formula & symmetry & case & theory & remark & result & expt. \\
\hline
Pb2SSe & - & 2D form & MS2 & doubtful & electron affinity χ 3.0 eV & - \\
Ba3Ti2SnO9 & Cmmm & +2% biaxial strain in the (001) plane, other dimensions held & rigid-ion Morse (force field) & - & strain energy per atom 11.15 meV per atom; average in-plane stress (tensile positive) 6.394 GPa & - \\
W4SeS7 & Cm, No. 8 & -1.2% biaxial strain in the (100) plane & PBE+D3(BJ) & - & lattice parameter a 25.14 angstrom; lattice parameter b 3.130 angstrom; cell length c 5.419 angstrom; ρ 8.283 g/cm^3; average nearest-neighbor distance ⟨dNN⟩ 2.410 angstrom; minimum first-shell distance around W 2.395 angstrom & - \\
GeSi7C8 & R3m & +1.6% biaxial strain in the (0001) plane & r²SCAN & - & direction-averaged hole mass mh (harmonic mean) 0.628 mₑ; strain energy per atom 9.841 meV per atom; average in-plane stress (tensile positive) 9.060 GPa & - \\
SnVS4 & P3m1, No. 156 & spins alternating (0001) planes & LDA & - & largest atomic spin magnetic moment 1.054 μ_B & - \\
Li2SbNbO6 & Amm2, No. 38 & - & GGA-PBEsol & - & direction-averaged hole mass mh (harmonic mean) 2.507 mₑ & - \\
ZnCo3N & Pm-3m, No. 221 & spins ferromagnetic & RPBE & doubtful: it includes the strain energy of another functional's geometry & heat of formation 0.0 eV atom⁻¹ & - \\
silicon-XII & - & +0.5% uniaxial strain along [0001] & r²SCAN & without LO-TO splitting & highest optical phonon frequency at Γ 477 cm^-1 & unstrained Si (Fd-3m): highest zone-centre phonon = 521 cm⁻¹ (at room temperature, by Raman spectroscopy) \\